{"compound": "Ti3Ir2Cu", "space_group": "P-3m1", "method": "r2SCAN", "formation energy per atom [eV per atom]": -0.72}
{"compound": "Pu2C3-type Y2C3", "system": "uniaxial strain ε = -3% along [110]", "method": "PBEsol", "average DOS within approximately ±0.4 eV of the Fermi level [states/eV per atom]": 0.321, "E(ε) − E(0) [meV per atom]": 5.335, "uniaxial stress (tension positive) [GPa]": -4.526}
{"compound": "AlWSe4", "space_group": "Cmmm, no. 65", "method": "r2SCAN", "average DOS within approximately ±0.2 eV of the Fermi level [states/eV per atom]": 0.650}
{"compound": "BiBa2I", "space_group": "R-3m, no. 166", "method": "WC", "remark": "doubtful: it includes the strain energy of another functional's geometry", "formation energy per atom [eV per atom]": -1.41}
{"compound": "C4H6I2N2Zn", "space_group": "Cmcm, no. 63", "system": "at a pressure of 4 GPa", "method": "rVV10", "volume per atom [Å^3/atom]": 13.7, "experiment": "C4H6I2N2Zn (Cmcm) at ambient pressure: volume = 17.37 Å³/atom (220 K, diffraction)"}
{"compound": "FeCa2O3Cl", "space_group": "P4/nmm, no. 129", "system": "+2% (001) biaxial strain", "method": "PBEsol", "average DOS within approximately ±0.4 eV of the Fermi level [states/eV per atom]": 0.383, "spin polarization near the Fermi level [%]": -68.35, "largest atomic spin magnetic moment [μB]": 3.430, "E(ε) − E(0) [meV per atom]": 6.272, "average in-plane stress (σxx + σyy)/2 (tensile > 0) [GPa]": 3.935, "experiment": "FeCa2O3Cl (P4/nmm): ordered moment = 3.89 μB (for Fe, at 4 K, by neutron diffraction, on a powder)"}
{"compound": "Mn3N", "space_group": "P6322, no. 182", "method": "PBEsol+DMFT", "long-time d-shell moment in the paramagnet (maximum over sites) [μB]": 3.134, "largest instantaneous d-shell moment m_inst [μB]": 3.419}
{"compound": "Na2Cd2GeSn", "space_group": "P-6m2", "method": "r2SCAN", "average DOS within approximately ±0.2 eV of the Fermi level [states/eV per atom]": 0.310}
{"compound": "CuV2O6", "space_group": "P-1", "system": "-1% uniaxial strain along [001]", "method": "r2SCAN", "remark": "doubtful", "hole effective mass mh* harmonically averaged over directions [mₑ]": 4.586}
{"compound": "AgCaAsS4", "space_group": "I-4, no. 82", "method": "PBEsol", "volume per atom [Å^3/atom]": 26.6}
{"compound": "Co2Ni2Cu3", "space_group": "Imm2", "system": "-0.5% uniaxial strain along [001]", "method": "EAM (force field)", "E(ε) − E(0) [meV per atom]": 0.174, "uniaxial stress (tension positive) [GPa]": -1.006}
{"compound": "Al4In2As5Sb", "space_group": "P3m1, no. 156", "method": "MACE-MPA-0+D3(BJ) (machine-learned potential)", "lowest zone-centre optic mode frequency (negative when imaginary) [1/cm]": 31.78}
{"compound": "C18H12N2O2", "space_group": "C2, no. 5", "method": "r2SCAN+D3(BJ)", "mean distance d_avg of the 2 nearest atoms from the O site [angstrom]": 1.371}
{"compound": "Pd3Ag5", "space_group": "P2/m, no. 10", "method": "PBEsol", "lowest zone-centre optic mode frequency (negative when imaginary) [1/cm]": 85.22}
{"compound": "NbLiO3", "space_group": "R3m, no. 160", "method": "PBEsol", "bulk elastic modulus [GPa]": 140, "experiment": "NbLiO3 (R3c): bulk modulus = 112 GPa"}
{"compound": "ZrSc2O", "space_group": "P63/mmc, no. 194", "method": "MS2", "remark": "doubtful: it includes the strain energy of another functional's geometry", "formation energy per atom [eV per atom]": -1.56}